DFT results

[TPSS] ZrTiSi2 in Pmc21: density of electronic states g(E) within roughly 0.2 eV on either side of the Fermi level = 0.295 states/eV per atom
[DFT (PBEsol)] SnGeO4 in Cmmm, +2% biaxial strain in the (001) plane: calculated bandgap = 0.75 eV
[WC] MgAgAs-type ScAuSn: atomic volume = 22.1 Å^3/atom [expt.: volume 22.04 Å³/atom (diffraction)]
[DFT (PBEsol)] GeTiO3 in P4mm: calculated bandgap = 1.56 eV
[DFT (PBEsol)] hexagonal-diamond Ge in P63/mmc, -1.2% biaxial strain in the (0001) plane: frequency of the lowest Γ-point optical mode (negative values denote imaginary frequencies) = 46.28 cm^-1
[PET-OMat-S (machine-learned potential)] WTiAl10 in P312: heat of formation = -0.18 eV/atom
[DFT (PBEsol)] B2 HfRu in Pm-3m, -3% biaxial strain in the (110) plane, other dimensions held (remark: without LO-TO splitting): highest phonon wavenumber at q = 0 (without LO–TO splitting) = 204 cm^-1
[PBEsol+U] ScNbO4 in P21, on the lattice of AlNbO4: harmonic mean of the directional hole effective masses = 1.588 m_e
[DFT (PBE)] Au2Cu3NiSn2 in Pm (remark: without LO-TO splitting): highest phonon wavenumber at q = 0 (without LO–TO splitting) = 185 cm^-1
[DFT (PBE)] rock-salt CdTe: single-crystal elastic constant C44 = 14.14 GPa, polycrystalline Poisson's ratio ν (Hill average) = 0.328, aggregate compressional wave velocity VP = 3.209 km/s, polycrystalline shear wave velocity = 1.623 km/s, Debye temperature from elastic constants = 176.7 K [expt.: CdTe (F-43m): Poisson's ratio 0.4; CdTe (cubic, F-43m): Debye temperature 160 K; CdTe (zincblende, F-43m): longitudinal speed of sound 3.4 km/s (300 K), transverse speed of sound 1.7 km/s (300 K)]
[rev-vdW-DF2] Ge4SSe2Te in Pm, (001) biaxial strain, ε = +1%: longest Ge–X distance (X = first-shell neighbor) = 2.626 Å, lattice strain perpendicular to the (001) planes = -0.491 %
[optB88-vdW] HfZr3O8 in Pmmm, at 6 GPa: average electron effective mass = 0.81 m_e
[DFT-LDA] Mg2CdZnO4 in P4/mmm (remark: doubtful): harmonic mean of the directional hole effective masses = 0.646 m_e
[WC] InGaAl2O6 in R3, +1.6% axial strain along [0001] at fixed cross-section: calculated bandgap = 2.71 eV
[DFT (PBE)] wurtzite ZnSe in P63mc, +2.4% biaxial strain in the (10-10) plane: frequency of the lowest Γ-point optical mode (negative values denote imaginary frequencies) = 53.62 cm^-1
[PET-OMAD-S (machine-learned potential)] cubic K3Sb: frequency of the lowest Γ-point optical mode (negative values denote imaginary frequencies) = 59.78 cm^-1
[DFT (PBE)] TiNbO4 in I-4m2, (001) biaxial strain, ε = +0.8%: lattice strain perpendicular to the (001) planes = -1.335 %
[DFT (PBEsol)] LaGa2 in P6/mmm, using the YGa2 cell parameters (remark: doubtful): Hill shear modulus = 68.26 GPa, Young's modulus (Voigt–Reuss–Hill average) = 171.8 GPa, single-crystal elastic constant C33 = 125.9 GPa, polycrystalline Poisson's ratio ν (Hill average) = 0.258, aggregate compressional wave velocity VP = 5.239 km/s, polycrystalline shear wave velocity = 2.991 km/s
[DFT (PBEsol)] W2MoS3Se3, sheet, +2% biaxial strain in its plane (remark: doubtful): electron affinity = 4.15 eV
[DFT (PBE)] InGaN2 in P4/mmm (remark: doubtful): density of electronic states g(E) within roughly 0.2 eV on either side of the Fermi level = 0.119 states/eV per atom
[DFT (PBE)] MnPdPtNi in Pmmm: net spin moment = 1.20 μB per atom
[GFN1-xTB (tight binding)] SiGe in P-6m2, +1% [11-20] uniaxial strain: atomic volume = 23.3 Å^3/atom
[DFT (PBEsol)] AlScSi2O7 in C2: mass density = 3.480 g cm⁻³, average nearest-neighbor distance = 1.693 Å, a = 6.267 Å, cell length b = 8.136 Å, lattice parameter c = 4.593 Å, cell angle beta (conventional cell) = 102.0 deg
[WC] Ge3C in P3m1: density of electronic states g(E) within roughly 0.2 eV on either side of the Fermi level = 0.147 states/eV per atom